Calculated properties

Y substituting for Hf (site 2 of 2) in ordered Hf0.5Zr0.25Ti0.25Si (Pm) (with 12.5% yttrium and +4.5% equibiaxial strain parallel to (001) in the ordered crystal's frame) was studied in PBEsol, where its near-Fermi-level density of states (DOS, window half-width ≈ 0.4 eV) equals 0.356 states/eV per atom. A neutral missing In atom in Cu3InO2 (R-3m) (relative to the pure elements, supercell of 24 atoms) was studied in revPBE, where its ΔE_f equals 0.72 eV. A (10-10) surface slab of AlSc2N3 (t_film ≈ 8 Å, surface ∥ parent {211}_cubic, outermost Sc → Lu) was studied in RPBE, where its E_vac − E_CBM equals 2.74 eV. Within PBE, the ordered GaP0.5As0.5(11-20) surface (P3m1) (film thickness 7.9 Å) is found to have an avg. NN distance r_NN of 2.378 Å, a z_max − z_min of the slab's atomic positions of 6.590 Å and a shortest interatomic distance of 2.325 Å. the Mo2W(0001) surface (P-3m1) (film thickness 5.4 Å) was studied in r2SCAN, where its avg. NN distance r_NN equals 2.532 Å, its z_max − z_min of the slab's atomic positions equals 4.014 Å and its shortest interatomic distance equals 2.521 Å. A sheet of Mo2SSe3 (P2/m) (2 layers) was studied in vdW-DF-cx, where its theoretical direct gap E_g,dir equals 1.315 eV. Cd2STe (P3m1) was studied in PBEsol (remark: doubtful), where its elastic stiffness c44 equals 11.39 GPa, its Poisson's ratio from the Hill-averaged bulk and shear moduli equals 0.378, its speed of sound (longitudinal, polycrystalline) equals 3.451 km s⁻¹, its transverse acoustic velocity v_T in polycrystalline form equals 1.528 km s⁻¹ and its Debye characteristic temperature from elastic data equals 166.7 K. CoTi (Pm-3m) was studied in PBEsol, where its formation energy per atom equals -0.41 eV per atom. As measured, it has a formation enthalpy of -82.6 kJ/mol (298 K, direct synthesis calorimetry). Zn substituting for Ga in chalcopyrite GaAgS2 (sublattice concentration 1/8) was studied in PBE, where its substitution energy equals 0.83 eV. Within PBE0@PBE, ordered InSe0.5S0.5 (P63mc) is found to have a theoretical largest E_g near the Fermi energy of 1.919 eV and a theoretical energy gap between occupied and unoccupied states of 1.919 eV. Within PBEsol+D3, the (010) surface of CdHg2Zn3Se6 (Cm) (19.0 Å film) is found to have an E_vac − E_CBM of 4.90 eV. Within PBEsol, a (10-10) surface slab of SiO2 (approximately 7 Å thick, with Se on the outermost O sites) is found to have a theoretical direct gap E_g,dir of 1.410 eV.